Computed values

Task: estimate the SCAN result for MoNb2CN2 (space group P-6m2).
Answer: mean density of states in a window of roughly ±0.2 eV centred on EF 0.285 states/eV per atom

Q: What does TPSS give for Sr2TiRuO6 (space group I4/m) (remark: doubtful: the cells may be in different spin or electronic states, so their differences needn't come from the stated change)?
A: The mean density of states in a window of roughly ±0.2 eV centred on EF is 0.220 states/eV per atom.

Q: What does optB88-vdW give for PbTaCSn (space group Pmm2)?
A: The mean density of states in a window of roughly ±0.2 eV centred on EF is 0.320 states/eV per atom and the average band velocity magnitude at EF is 5.058 10⁵ m/s.

Task: estimate the DFT-PBE result for Ta3Ga2 (space group P4/mbm).
Answer: mean density of states in a window of roughly ±0.2 eV centred on EF 0.327 states/eV per atom

Task: estimate the DFT (LDA) result for zirconium nitride (ZrN) (space group P63/mmc).
Answer: mean density of states in a window of roughly ±0.2 eV centred on EF 0.372 states/eV per atom

Q: What does DFT-PBE give for Ni2CuSn (space group Fm-3m) (+2.4% uniaxial strain along [111])?
A: The mean density of states in a window of roughly ±0.2 eV centred on EF is 0.570 states/eV per atom, the average band velocity magnitude at EF is 5.952 10⁵ m/s, the strain energy is 4.530 meV per atom and the longitudinal stress in uniaxial tension (+) or compression (−) is 4.415 GPa.

Task: estimate the DFT-PBE result for Mn2NiSi (space group F-43m) (on the lattice of Mn2RuSi).
Answer: mean density of states in a window of roughly ±0.2 eV centred on EF 0.799 states/eV per atom, average band velocity magnitude at EF 1.242 10⁵ m/s, spin polarization ratio near the Fermi energy 63.14 % and maximum atom-resolved spin moment 2.929 μ_B

Q: What does DFT-PBEsol give for ZrNbN2 (space group P4/mmm) (+0.5% biaxial strain in the (001) plane)?
A: The mean density of states in a window of roughly ±0.2 eV centred on EF is 0.440 states/eV per atom, the strain energy is 1.119 meV per atom and the mean in-plane stress σ∥ (positive = tensile) is 3.312 GPa.

Task: estimate the DFT-r2SCAN result for nickel monosilicide (NiSi) (space group Pmmn) (-3% uniaxial strain along [001]).
Answer: mean density of states in a window of roughly ±0.2 eV centred on EF 0.252 states/eV per atom, average band velocity magnitude at EF 6.146 10⁵ m/s, strain energy 13.30 meV per atom and longitudinal stress in uniaxial tension (+) or compression (−) -12.93 GPa

Q: What does revPBE give for NbSnTe4 (space group P3m1) (+1.5% biaxial strain in the (0001) plane, other dimensions held)?
A: The mean density of states in a window of roughly ±0.2 eV centred on EF is 0.805 states/eV per atom.

Q: What does revTPSS give for AuZr2 (space group I4/mmm)?
A: The mean density of states in a window of roughly ±0.2 eV centred on EF is 0.520 states/eV per atom and the average band velocity magnitude at EF is 4.278 10⁵ m/s.

Q: What does DFT (LDA) give for Ru5Ir (space group P-6m2) (remark: doubtful: the k-mesh, or the interpolation on it, may be too coarse)?
A: The mean density of states in a window of roughly ±0.2 eV centred on EF is 0.801 states/eV per atom.

Task: estimate the DFT (LDA) result for body-centered cubic titanium.
Answer: mean density of states in a window of roughly ±0.2 eV centred on EF 2.012 states/eV per atom and average band velocity magnitude at EF 3.234 10⁵ m/s

Q: What does RPBE give for Pb2FeNbO6 (space group P4/mmm)?
A: The mean density of states in a window of roughly ±0.2 eV centred on EF is 0.239 states/eV per atom, the spin polarization ratio near the Fermi energy is -48.06 % and the maximum atom-resolved spin moment is 3.666 μ_B.
Experiment gives PbFe0.5Nb0.5O3 (alloy, rhombohedral perovskite, R3) an ordered moment of 2.55 μB (polycrystal, for Fe, 4.2 K, neutron diffraction).

Task: estimate the PW91 result for SnSi2C3 (space group P3m1).
Answer: mean density of states in a window of roughly ±0.2 eV centred on EF 0.153 states/eV per atom

Task: estimate the DFT-r2SCAN result for molybdenum (Mo) (space group Im-3m).
Answer: mean density of states in a window of roughly ±0.2 eV centred on EF 0.564 states/eV per atom and average band velocity magnitude at EF 8.394 10⁵ m/s

Task: estimate the DFT-r2SCAN result for SnSi2CGe2 (space group I-4m2) (-0.8% biaxial strain in the (001) plane) (remark: doubtful).
Answer: mean density of states in a window of roughly ±0.2 eV centred on EF 0.225 states/eV per atom and strain energy 1.228 meV per atom

Q: What does RPBE give for CuRhAl (space group P3m1)?
A: The mean density of states in a window of roughly ±0.2 eV centred on EF is 0.458 states/eV per atom and the average band velocity magnitude at EF is 5.578 10⁵ m/s.

Q: What does WC give for Fe2CoNi (space group Cm) (at 10 GPa)?
A: The mean density of states in a window of roughly ±0.2 eV centred on EF is 1.000 states/eV per atom, the average band velocity magnitude at EF is 2.475 10⁵ m/s, the spin polarization ratio near the Fermi energy is -39.16 % and the maximum atom-resolved spin moment is 2.477 μ_B.

Task: estimate the DFT-PBE result for ordered Hf0.4Ti0.6N (space group R-3m) (+1.6% uniaxial strain along [0001]).
Answer: mean density of states in a window of roughly ±0.2 eV centred on EF 0.379 states/eV per atom

Q: What does PBE+D3(BJ) give for InGaSe3 (space group R-3) (remark: doubtful)?
A: The mean density of states in a window of roughly ±0.2 eV centred on EF is 0.029 states/eV per atom.

Task: estimate the DFT-PBE result for ordered Ta0.5Nb0.5Ru (space group P4/mmm) (-0.8% biaxial strain in the (001) plane).
Answer: mean density of states in a window of roughly ±0.2 eV centred on EF 0.858 states/eV per atom and average band velocity magnitude at EF 4.101 10⁵ m/s

Task: estimate the DFT-PBEsol result for NaSb (space group P4/mmm) (remark: doubtful).
Answer: mean density of states in a window of roughly ±0.2 eV centred on EF 0.336 states/eV per atom

Task: estimate the DFT-r2SCAN result for TiCo2Al (space group P4/mmm) (-3% uniaxial strain along [001]).
Answer: mean density of states in a window of roughly ±0.2 eV centred on EF 0.287 states/eV per atom, average band velocity magnitude at EF 4.460 10⁵ m/s, spin polarization ratio near the Fermi energy 90.45 %, maximum atom-resolved spin moment 0.845 μ_B, strain energy 7.797 meV per atom and longitudinal stress in uniaxial tension (+) or compression (−) -7.338 GPa
When unstrained TiCo2Al (Fm-3m) is measured, the ordered moment is 0.35 μB (for Co).